| crystal | space group | experimental value | theory | result |
|---|---|---|---|---|
| tetragonal ZrOSe | P4/nmm, tetragonal | - | PBEsol | arithmetic mean of the Voigt and Reuss shear moduli 86.07 GPa; E_VRH 219.0 GPa; elastic tensor component C11 260.2 GPa; elastic tensor component C12 137.0 GPa; elastic tensor component C13 104.0 GPa |
| cubic perovskite barium tin oxide | - | shear modulus 99.9 GPa (polycrystal, 95% dense, ultrasonic pulse-echo), Young's modulus 244 GPa (cubic, ceramic, 298 K, about 95% dense) | PBE | arithmetic mean of the Voigt and Reuss shear moduli 88.78 GPa; E_VRH 217.8 GPa; elastic tensor component C11 247.6 GPa; elastic tensor component C12 75.57 GPa; elastic tensor component C44 90.68 GPa |